When ZnSi (Pnma) (on the lattice of MgSi) is calculated with DFT-r2SCAN, the mean distance to the nearest neighbour is 2.463 Å and the mean distance from the Zn site to its 6 nearest neighbours is 2.851 Å.
When Fr2Na3I2Cl3 (Cm) is calculated with HISS, the mean electron effective mass is 0.35 electron masses.
We ran DFT-r2SCAN on CuTi2As3 (P-4m2) and found that its density is 6.609 g/cm³, its mean distance to the nearest neighbour is 2.574 Å, its lattice constant a is 3.534 Å, its lattice constant c is 7.727 Å and its mean distance from the Ti site to its 9 nearest neighbours is 2.689 Å.
Measurements on unstrained Cu2SiS3 (Cc) find a band gap of 2.56 eV (powder). When Cu2SiS3 (Cmc21, orthorhombic) ((001) plane strained biaxially by -2%) is calculated with DFT-HSE06, the theoretical smallest direct gap is 2.564 eV, the energy relative to the unstrained cell is 7.227 meV/atom and the mean in-plane stress, positive in tension is -3.328 GPa.
When UAg2O4 (I4/mmm, tetragonal) is calculated with MACE-MPA-0 (machine-learned potential), the formation energy is -1.8 eV per atom.
We ran PET-MAD-S 1.6 (machine-learned potential) on Ru3Ta2Zr (P4/mmm, tetragonal) and found that its volume is 16 Å³ per atom.
When unstrained Ni3Nb (Pmmn) is measured, the volume is 12.44 Å³/atom (diffraction). When D0a Ni3Nb ((010) plane strained biaxially by -0.8%) is calculated with DFT-r2SCAN, the volume is 12 Å³ per atom.
We ran DFT-HSE06 on NbTiGe2 (P2/m) and found that its density of states within about 0.2 eV of the Fermi level is 0.399 states/eV per atom and its mean Fermi velocity is 5.011 10⁵ m/s.
When BaHfAs2O8 (C2/m) is calculated with vdW-DF2, the formation energy is -2.4 eV per atom.
We ran DFT-PBEsol on Zn2PBr (P-4m2, tetragonal) and found that its shear modulus (Hill average) is 23.12 GPa, its Young's modulus (Hill average) is 60.25 GPa, its elastic constant C11 is 106.4 GPa, its elastic constant C12 is 22.76 GPa and its elastic constant C13 is 36.89 GPa.
We ran HISS on Nb2TiZrN2 (Pm, monoclinic) and found that its density of states within about 0.2 eV of the Fermi level is 0.242 states/eV per atom.
When Ir4CaSrGe4 (Cmmm, orthorhombic) ((001) plane strained biaxially by +0.5%) is calculated with DFT-r2SCAN, the lattice constant a is 5.940 Å, the lattice constant b is 10.61 Å, the lattice constant c is 5.898 Å, the density is 10.60 g/cm³, the mean distance to the nearest neighbour is 2.616 Å and the shortest distance from Ge to its first shell of neighbours is 2.458 Å.
We ran rVV10 on ZnSbP (P3m1) and found that its volume is 21 Å³ per atom.
We ran DFT-PBEsol on Ga7PSb6 (I-4m2) and found that its formation energy is -0.1 eV per atom.
We ran GW (G0W0@r2SCAN) on Ga4InAgTe3SSe4 (Cm, monoclinic) and found that its theoretical band gap is 1.5 eV.
When ordered In0.25Al0.75P (Amm2, orthorhombic) (in the unit cell of InAl3As4) is calculated with BEEF-vdW, the theoretical smallest direct gap is 1.360 eV.